Computed values

(100)-oriented Ti₂SiGe₃ surface (space group C2, monoclinic), 6.5 Å thick layer by PW91 (remark: doubtful: it includes the strain energy of another functional's geometry) → surface energy 1.40 J/m²
CdPd₅Se (space group P4/mmm, tetragonal), Pt_Pd center (11-fold site), 10% Pt doping by r²SCAN → lattice constant a 4.029 Å, lattice constant c 7.112 Å, mean distance from the doped site to its 11 nearest neighbours 2.810 Å, change in volume per atom 0.121 %
C16 NiZr₂ (space group I4/mcm, tetragonal) by r²SCAN → density of states within about 0.2 eV of the Fermi level 0.942 states/eV per atom
(001)-oriented RuTiGe surface (space group P4/nmm, tetragonal), 6.1 Å thick layer by GGA-PBEsol → mean distance to the nearest neighbour 2.582 Å, distance between the film's outermost nuclei 3.373 Å, shortest distance between two atoms 2.576 Å
WMoO6 (space group Pmc21), sheet, 1 layer by r2SCAN+rVV10 (remark: doubtful) → electron affinity 7.51 eV
CdZnTe2 (space group R3m), (11-20) surface, 4.4 Å film by GGA-PBEsol → ionization potential 5.40 eV
hcp La (space group P63/mmc) by DFT-LDA → density of states within about 0.2 eV of the Fermi level 1.860 states/eV per atom, mean Fermi velocity 3.532 10⁵ m/s
NbTaP₂O₁₀ (space group P4mm, tetragonal), neutral Ta_P center, 28-atom host supercell, chemical potentials taken from the elemental phases by SevenNet-l3i5 (machine-learned potential) → formation energy -0.64 eV
Sn3SiGe4 (space group Fmm2) by r²SCAN → volume 26.8 Å³ per atom
spinel Cr₂CoO₄, neutral V_Co center, 28-atom host supercell, chemical potentials taken from the elemental phases by DFT-LDA (remark: doubtful: it includes the strain energy of another functional's geometry) → formation energy 0.20 eV
HfZr2TiN4 (space group P2/m), Pb substituting for Zr (site 2 of 2), 1 in 8 by r²SCAN → density of states within about 0.4 eV of the Fermi level 0.339 states/eV per atom
half-Heusler LiInSn (space group F-43m) by GGA-PBEsol → lattice constant a 6.681 Å, density 5.357 g/cm³, mean distance to the nearest neighbour 2.893 Å, shortest distance between two atoms 2.893 Å [expt.: a = 6.676 Å (powder, diffraction)]
(112̄0)-oriented Al₂PAs surface (space group R3m, rhombohedral), 13.9 Å thick layer by GGA-PBEsol (remark: doubtful: it includes the strain energy of another functional's geometry) → surface energy 0.88 J/m²
CrCuS₂ (space group R3m, rhombohedral), Sn_Cr center, 1/7 substitution by GGA-PBEsol → net spin moment of the cell 17 μB, largest spin moment on one atom 2.509 μB
CrMoO₅S (space group Pm, monoclinic), freestanding sheet, 1L by r2SCAN+rVV10 (remark: doubtful) → cleavage energy 0.24 J/m²
(101̄0)-oriented hcp Al surface, 14.8 Å thick layer by PW91 (remark: doubtful) → density of states within about 0.2 eV of the Fermi level 0.450 states/eV per atom
CoTiGe (space group P6̄2m, hexagonal) by r²SCAN (remark: doubtful: it includes the strain energy of another functional's geometry) → formation energy -0.57 eV per atom
HfZr₃Se₈, Cl_Se center (site 2 of 6) in a sheet, 1/24 substitution by GGA-PBEsol (remark: doubtful) → substitution energy -0.17 eV
(010)-oriented Nb₂TiN₃ surface (space group Cmcm, orthorhombic), 15.3 Å thick layer by vdW-DF-C09 → work function 3.27 eV
Al₅GaAs₅P (space group Cm, monoclinic) by r²SCAN → calculated band gap 0.00 eV
Ga3ScAl2N6 (space group P31m), (10-10) surface, 4.9 Å film by GGA-PBE → electron affinity 4.05 eV
(110)-oriented Al₂CuRu surface (space group Cmme, orthorhombic), 6.4 Å thick layer by r²SCAN → density of states within about 0.2 eV of the Fermi level 0.462 states/eV per atom
Hf₃SSe₅ (space group Cm, monoclinic), freestanding sheet, 2-layer by GGA-PBE → calculated smallest direct gap 0.939 eV
MgAs₂O₆ (space group C2/m, monoclinic) by SCAN → mean electron effective mass 0.44 electron masses
MgSiO3 (space group C2/m), (001) surface, 22.2 Å film by DFT-LDA → ionization potential 6.40 eV
(0001)-oriented beta-Si₃N₄ surface, 7.3 Å thick layer by DFT-LDA → electron affinity 4.22 eV [expt.: Si3N4 (amorphous): electron affinity = 2.1 eV]
Zn₃CdMg₂S₆ (space group P3m1, trigonal), neutral V_S center (site 6 of 6), 36-atom host supercell, chemical potentials taken from the elemental phases by PET-OMat-S (machine-learned potential) → formation energy 3.52 eV
CaC2 (space group I4/mmm) by r²SCAN → formation energy -0.21 eV per atom [expt.: formation enthalpy = -62.7 kJ/mol (298 K)]
Ge₂SSe (space group P2₁/m, monoclinic), freestanding sheet, 3-layer by r²SCAN → electron affinity 3.57 eV
(110)-oriented bcc Fe surface, 9.8 Å thick layer by GGA-PBEsol → mean distance to the nearest neighbour 2.406 Å, distance between the film's outermost nuclei 7.859 Å, shortest distance between two atoms 2.405 Å
Ni₆PtFe (space group P4/mmm, tetragonal), neutral Fe_Ni center (next to 8 Ni and 4 Pt), 32-atom simulation cell by GGA-PBEsol → mean outward shift of the defect site's first shell of neighbours 0.001 Å, largest shift of a host atom 0.007 Å
Nb₄Ta₄C₅P₃ (space group Cm, monoclinic) by GGA-PBE → density 9.666 g/cm³, mean distance to the nearest neighbour 2.302 Å, lattice constant a 12.67 Å, lattice constant b 6.183 Å, lattice constant c 6.308 Å, β of the conventional cell 119.7 °